KMgH3 (potassium magnesium hydride) [Cmcm, No. 63]; HSE06 hybrid DFT; theoretical least direct gap: 4.19 eV
Ga2Si3Se2 [P-3m1, No. 164]; HSE06 hybrid DFT; theoretical least direct gap: 1.57 eV
PdCaO2 [C2/m, No. 12]; HSE06 hybrid DFT; theoretical least direct gap: 3.54 eV
GaMgBaKS4 [I-4, No. 82]; r2SCAN meta-GGA; theoretical least direct gap: 3.60 eV
GdSiBO5 [P31, No. 144]; HSE06 hybrid DFT; theoretical least direct gap: 7.16 eV; theoretical band gap with spin-orbit coupling: 7.00 eV
InK5S4 [Pbca, No. 61]; HSE06 hybrid DFT; theoretical least direct gap: 3.30 eV
Bi2SeS2 [Pnma, No. 62]; HSE06 hybrid DFT; theoretical least direct gap: 1.63 eV
CdTe4 [P42/m, No. 84]; r2SCAN+rVV10; theoretical least direct gap: 0.14 eV
Bi2GeS4 [R-3m, No. 166]; HSE06 hybrid DFT; theoretical least direct gap: 1.22 eV
YAP (yttrium orthoaluminate); HSE06 hybrid DFT; theoretical least direct gap: 7.36 eV; theoretical band gap with spin-orbit coupling: 7.34 eV
RbSr10SnSb9 [Cc]; HSE06 hybrid DFT; theoretical least direct gap: 1.18 eV
TiCl2 [P63/mmc], no spin; HSE06+D3; theoretical least direct gap: 1.68 eV; density: 3.66 g/cm³ [experiment: TiCl2 (C6, P-3m1): density 3.13 g/cm³]
Sm2O4 [C2/m, No. 12]; HSE06 hybrid DFT (remark: 4f levels left out); theoretical least direct gap: 5.63 eV
Y2O3 [R-3c]; HSE06 hybrid DFT; theoretical least direct gap: 6.16 eV; theoretical band gap with spin-orbit coupling: 6.05 eV [experiment: Y2O3 (Ia-3): band gap 5.6 eV (approximate); Y2O3 (bixbyite, Ia-3): band gap 5.5 eV]
K2Cu3O2Cl [R-3m]; HSE06 hybrid DFT; theoretical least direct gap: 3.23 eV
RuBeGe [I4mm]; HSE06 hybrid DFT; theoretical least direct gap: 1.05 eV
Sn3W4S14 [P312], no spin; HSE06+D3; theoretical least direct gap: 1.57 eV; density: 6.14 g/cm³
CuNOF4 [I4cm, No. 108]; HSE06 hybrid DFT; theoretical least direct gap: 4.11 eV
ZnCuAsO4 [R3, No. 146]; r2SCAN+U; theoretical least direct gap: 0.84 eV
TiPb2PoO6 [R3m, No. 160]; HSE06 hybrid DFT; theoretical least direct gap: 4.27 eV; theoretical band gap with spin-orbit coupling: 3.50 eV; density: 8.42 g/cm³; energy above competing phases: 74 meV/atom
CoBO3 [Pbca, No. 61]; HSE06 hybrid DFT; theoretical least direct gap: 3.75 eV
BiNbO8Se2 [Aem2, No. 39]; r2SCAN+rVV10; theoretical least direct gap: 2.77 eV
NbKS2 [P63/mmc, No. 194]; HSE06 hybrid DFT; theoretical least direct gap: 1.65 eV
NbAlMg2O6 [R3, No. 146]; r2SCAN meta-GGA; theoretical least direct gap: 4.38 eV